Calculated properties

formula, space group, expt., theory, shear modulus [GPa], Young's modulus [GPa], Poisson ratio, volumetric mass density [g/cm³], bulk modulus of elasticity [GPa], elastic anisotropy index Aᵁ
Ag1 Cr1 O4 Pd1, #74, -, r2SCAN+U, 39.4, 109, 0.39, 6.60, 162, 0.43
Mg5InSn6, Immm, -, r2SCAN meta-GGA, 10.1, 28.3, 0.41, 5.46, 49.9, 1.6
Ca2 P2 Zn1, #36, -, r2SCAN meta-GGA, 38.1, 93.9, 0.23, 3.14, 57.3, 0.44
Fe4 Ga1 Ta1, #216, -, r2SCAN meta-GGA, 92.6, 233, 0.26, 10.2, 159, 0.17
Bi1 O6 Pt1 Te1, #163, -, r2SCAN meta-GGA, 51.0, 136, 0.34, 8.41, 130, 0.67
TaV2Sb, Ama2, -, r2SCAN meta-GGA, 87.5, 226, 0.29, 10.5, 177, 0.52
Y4MgPd, F-43m, -, r2SCAN meta-GGA, 21.0, 55.4, 0.32, 4.82, 51.0, 0.02
elemental silicon (Si), #8, "Si (Fd-3m): shear modulus 64.1 GPa, Young's modulus 165 GPa (bulk); Si (diamond cubic, Fd-3m): bulk modulus 97.6 GPa (single crystal, 300 K, picosecond acoustics phonon imaging in DAC); Si (diamond, Fd-3m): Poisson's ratio 0.27 (single crystal, 300 K); Si (phase not stated): density 2.33 g/cm³ (p+ diffused layer)", r2SCAN meta-GGA, 50.7, 127, 0.26, 2.18, 87.0, 0.16